Calculated properties

When MoPb2 in P6222, #180 is calculated with PBE (remark: doubtful), the modulus of rigidity (Hill average) is 39.29 GPa, the Young's modulus (Voigt–Reuss–Hill average) is 102.9 GPa, the C11 is 125.8 GPa, the C12 is 56.54 GPa, the C13 is 67.95 GPa and the C33 is 190.3 GPa.

We ran PET-OMat-S (machine-learned potential) on body-centered cubic potassium and found that its modulus of rigidity (Hill average) is 1.68 GPa, its Young's modulus (Voigt–Reuss–Hill average) is 4.41 GPa, its C11 is 5.25 GPa, its C12 is 3.30 GPa, its C44 is 2.41 GPa and its Voigt-Reuss-Hill Poisson ratio ν_VRH is 0.314. Experimentally, it has a shear modulus of 1.3 GPa (bcc), a Young's modulus of 3.4 GPa, a C11 of 3.71 GPa (bcc, single crystal, 295 K), a C12 of 3.1 GPa (bcc, 298 K), a C44 of 1.88 GPa (cubic, single crystal, 295 K) and a Poisson's ratio of 0.352.

We ran PET-OMat-S (machine-learned potential) on AlWMo in I4mm, #107 and found that its modulus of rigidity (Hill average) is 80.38 GPa, its Young's modulus (Voigt–Reuss–Hill average) is 211.4 GPa, its C11 is 280.4 GPa, its C12 is 155.4 GPa, its C13 is 148.8 GPa and its C33 is 249.6 GPa.

When Al3AsS3 in R3m is calculated with MACE-MPA-0 (machine-learned potential), the modulus of rigidity (Hill average) is 14.11 GPa, the Young's modulus (Voigt–Reuss–Hill average) is 37.35 GPa, the C11 is 61.03 GPa, the C12 is 33.47 GPa, the C13 is 21.93 GPa and the C33 is 46.89 GPa.

We ran MACE-MPA-0 (machine-learned potential) on NbMoN2 in P-3m1, #164 and found that its modulus of rigidity (Hill average) is 176.3 GPa, its Young's modulus (Voigt–Reuss–Hill average) is 458.8 GPa, its C11 is 598.9 GPa, its C12 is 274.8 GPa, its C13 is 221.6 GPa and its C33 is 848.2 GPa.

When V2WTa2C5 in R-3m is calculated with MACE-MPA-0 (machine-learned potential), the modulus of rigidity (Hill average) is 169.2 GPa, the Young's modulus (Voigt–Reuss–Hill average) is 436.5 GPa, the C11 is 563.8 GPa, the C12 is 206.6 GPa, the C13 is 266.2 GPa and the C33 is 504.7 GPa.

When 1T-tin diselenide in P-3m1, #164 is calculated with rev-vdW-DF2, the modulus of rigidity (Hill average) is 17.53 GPa, the Young's modulus (Voigt–Reuss–Hill average) is 44.51 GPa, the C11 is 95.34 GPa, the C12 is 26.42 GPa and the C13 is 18.56 GPa.

When IrRhAl2 in P4/mmm, #123 is calculated with PET-OMat-S (machine-learned potential), the modulus of rigidity (Hill average) is 97.04 GPa, the Young's modulus (Voigt–Reuss–Hill average) is 252.0 GPa, the C11 is 349.2 GPa, the C12 is 115.0 GPa, the C13 is 159.6 GPa and the C33 is 310.1 GPa.

We ran EAM (force field) on Pd3Fe in Pm-3m (on the lattice of Co3Fe) and found that its modulus of rigidity (Hill average) is 95.08 GPa, its Young's modulus (Voigt–Reuss–Hill average) is 267.3 GPa, its C11 is 520.8 GPa, its C12 is 449.5 GPa, its C44 is 178.8 GPa and its Voigt-Reuss-Hill Poisson ratio ν_VRH is 0.406.

We ran MACE-MPA-0 (machine-learned potential) on Co3PdMn2 in P3m1 and found that its modulus of rigidity (Hill average) is 76.35 GPa, its Young's modulus (Voigt–Reuss–Hill average) is 189.0 GPa, its C11 is 240.2 GPa, its C12 is 68.22 GPa, its C13 is 46.99 GPa and its C33 is 276.9 GPa.

We ran SevenNet-l3i5 (machine-learned potential) on LuAl2GaO6 in R3 and found that its modulus of rigidity (Hill average) is 86.38 GPa, its Young's modulus (Voigt–Reuss–Hill average) is 224.0 GPa, its C11 is 339.4 GPa, its C12 is 153.2 GPa, its C13 is 99.75 GPa and its C33 is 285.4 GPa.

When ZrSn3S8 in R-3m, #166 is calculated with PBEsol, the modulus of rigidity (Hill average) is 24.39 GPa, the Young's modulus (Voigt–Reuss–Hill average) is 60.53 GPa, the C11 is 77.57 GPa, the C12 is 22.66 GPa and the C13 is 18.21 GPa.

When calcium digermanide in P-3m1, #164 is calculated with MACE-MPA-0 (machine-learned potential), the modulus of rigidity (Hill average) is 27.55 GPa, the Young's modulus (Voigt–Reuss–Hill average) is 70.18 GPa, the energy per atom referenced to the R-3m structure is 16.65 meV per atom, the Voigt-Reuss-Hill Poisson ratio ν_VRH is 0.274, the speed of sound (longitudinal, polycrystalline) is 4.481 km s⁻¹ and the polycrystalline transverse sound velocity is 2.502 km s⁻¹.

We ran MACE-MPA-0 (machine-learned potential) on ScTaNO in P-6m2, #187 and found that its modulus of rigidity (Hill average) is 146.3 GPa, its Young's modulus (Voigt–Reuss–Hill average) is 370.4 GPa, its C11 is 461.4 GPa, its C12 is 156.2 GPa, its C13 is 155.7 GPa and its C33 is 518.5 GPa.

We ran Stillinger-Weber (force field) on Cd4ZnSe4Te in R3m, #160 and found that its modulus of rigidity (Hill average) is 26.44 GPa, its Young's modulus (Voigt–Reuss–Hill average) is 67.95 GPa, its Voigt-Reuss-Hill Poisson ratio ν_VRH is 0.285, its speed of sound (longitudinal, polycrystalline) is 3.911 km s⁻¹, its polycrystalline transverse sound velocity is 2.144 km s⁻¹ and its elastic Debye temperature θ_D is 235.3 K.

When aluminum phosphide in Pa-3, #205 is calculated with PBEsol, the modulus of rigidity (Hill average) is 49.66 GPa, the Young's modulus (Voigt–Reuss–Hill average) is 124.8 GPa, the C11 is 148.4 GPa, the C12 is 54.14 GPa and the C44 is 51.40 GPa.

When Hf2ZrNbN4 in P2/m, #10 is calculated with SevenNet-0 (machine-learned potential), the modulus of rigidity (Hill average) is 87.40 GPa, the Young's modulus (Voigt–Reuss–Hill average) is 237.7 GPa, the Voigt-Reuss-Hill Poisson ratio ν_VRH is 0.360, the speed of sound (longitudinal, polycrystalline) is 6.146 km s⁻¹, the polycrystalline transverse sound velocity is 2.876 km s⁻¹ and the elastic Debye temperature θ_D is 424.2 K.

When SiGe in I-4m2, #119 is calculated with PBEsol, the modulus of rigidity (Hill average) is 55.45 GPa, the Young's modulus (Voigt–Reuss–Hill average) is 135.7 GPa, the C11 is 163.9 GPa, the C12 is 28.00 GPa and the C13 is 53.89 GPa.

When wurtzite aluminum arsenide is calculated with PET-OMAD-S (machine-learned potential), the modulus of rigidity (Hill average) is 35.32 GPa, the Young's modulus (Voigt–Reuss–Hill average) is 90.76 GPa, the C11 is 121.8 GPa, the C12 is 52.88 GPa, the C13 is 35.53 GPa and the C33 is 141.2 GPa. As measured, AlAs (F-43m) has a shear modulus of 42.4 GPa and a Young's modulus of 116 GPa.

We ran PET-OMAD-S (machine-learned potential) on magnesium germanium nitride in R3m, #160 and found that its modulus of rigidity (Hill average) is 66.73 GPa, its Young's modulus (Voigt–Reuss–Hill average) is 172.2 GPa, its C11 is 249.4 GPa, its C12 is 97.94 GPa, its C13 is 61.03 GPa and its C33 is 293.2 GPa.

When zinc-blende gallium phosphide is calculated with PBE, the modulus of rigidity (Hill average) is 51.55 GPa, the Young's modulus (Voigt–Reuss–Hill average) is 126.0 GPa, the C11 is 124.5 GPa, the C12 is 51.32 GPa and the C44 is 64.90 GPa. Measurements on GaP (F-43m) find a shear modulus of 55.3 GPa (isotropic average of measured elastic constants), a Young's modulus of 140 GPa, a C11 of 141.2 GPa (zincblende, single crystal, 300 K, n-type, 1-8e16 cm-3), a C12 of 62.5 GPa (cubic, single crystal) and a C44 of 71.6 GPa (zincblende).

We ran PBEsol+D3(BJ) on GaBP2 in R3m and found that its modulus of rigidity (Hill average) is 78.39 GPa, its Young's modulus (Voigt–Reuss–Hill average) is 191.8 GPa, its C11 is 211.1 GPa, its C12 is 53.65 GPa and its C13 is 56.86 GPa.

We ran SevenNet-l3i5 (machine-learned potential) on Cd3MgSn2O8 in Pm, #6 and found that its modulus of rigidity (Hill average) is 44.66 GPa and its Young's modulus (Voigt–Reuss–Hill average) is 120.7 GPa.

When CsKCa2As2 in Pmmm is calculated with PET-MAD-S 1.6 (machine-learned potential), the modulus of rigidity (Hill average) is 13.24 GPa and the Young's modulus (Voigt–Reuss–Hill average) is 33.77 GPa.

When CsReS4 in I41/amd, #141 is calculated with MACE-MPA-0 (machine-learned potential), the modulus of rigidity (Hill average) is 4.71 GPa, the Young's modulus (Voigt–Reuss–Hill average) is 12.63 GPa, the C11 is 17.28 GPa, the C12 is 6.83 GPa, the C13 is 12.28 GPa and the C33 is 34.65 GPa.

When InAl3O6 in R3, #146 is calculated with MACE-MPA-0+D3(BJ) (machine-learned potential), the modulus of rigidity (Hill average) is 114.8 GPa, the Young's modulus (Voigt–Reuss–Hill average) is 291.8 GPa, the C11 is 401.4 GPa, the C12 is 160.9 GPa, the C13 is 113.1 GPa and the C33 is 344.7 GPa.

When Y2Sc3GaN6 in Cm, #8 is calculated with MACE-MPA-0+D3(BJ) (machine-learned potential), the modulus of rigidity (Hill average) is 107.2 GPa, the Young's modulus (Voigt–Reuss–Hill average) is 265.3 GPa, the Voigt-Reuss-Hill Poisson ratio ν_VRH is 0.237, the speed of sound (longitudinal, polycrystalline) is 7.646 km s⁻¹, the polycrystalline transverse sound velocity is 4.488 km s⁻¹ and the elastic Debye temperature θ_D is 644.8 K.

We ran PET-OMat-S+D3(BJ) (machine-learned potential) on InGa3S4 in P3m1, #156 and found that its modulus of rigidity (Hill average) is 21.09 GPa, its Young's modulus (Voigt–Reuss–Hill average) is 52.31 GPa, its C11 is 100.7 GPa, its C12 is 28.30 GPa, its C13 is 10.80 GPa and its C33 is 39.13 GPa.

When Sn4SSe2Te in Cm, #8 is calculated with PET-OMat-S (machine-learned potential), the modulus of rigidity (Hill average) is 12.51 GPa, the Young's modulus (Voigt–Reuss–Hill average) is 32.86 GPa, the Voigt-Reuss-Hill Poisson ratio ν_VRH is 0.313, the speed of sound (longitudinal, polycrystalline) is 2.831 km s⁻¹, the polycrystalline transverse sound velocity is 1.476 km s⁻¹ and the elastic Debye temperature θ_D is 160.7 K.

We ran r²SCAN+D4 on Al3BP4 in P-43m, #215 and found that its modulus of rigidity (Hill average) is 65.10 GPa, its Young's modulus (Voigt–Reuss–Hill average) is 161.8 GPa, its C11 is 167.3 GPa, its C12 is 73.27 GPa and its C44 is 80.96 GPa.

We ran PBEsol+D3 on rock-salt aluminum nitride and found that its modulus of rigidity (Hill average) is 244.5 GPa, its Young's modulus (Voigt–Reuss–Hill average) is 561.1 GPa, its C11 is 487.0 GPa, its C12 is 154.2 GPa and its C44 is 316.5 GPa. Experiment gives AlN (P63mc) a shear modulus of 131 GPa. Experiment gives AlN (hexagonal, P63mc) a Young's modulus of 350 GPa (ceramic).

When TaMg in Pm-3m, #221 is calculated with EAM (force field) (remark: doubtful: the cell is unstable against strain in DFT), the modulus of rigidity (Hill average) is 48.87 GPa, the Young's modulus (Voigt–Reuss–Hill average) is 133.5 GPa, the C11 is 184.0 GPa, the C12 is 157.7 GPa, the C44 is 107.9 GPa and the Voigt-Reuss-Hill Poisson ratio ν_VRH is 0.366.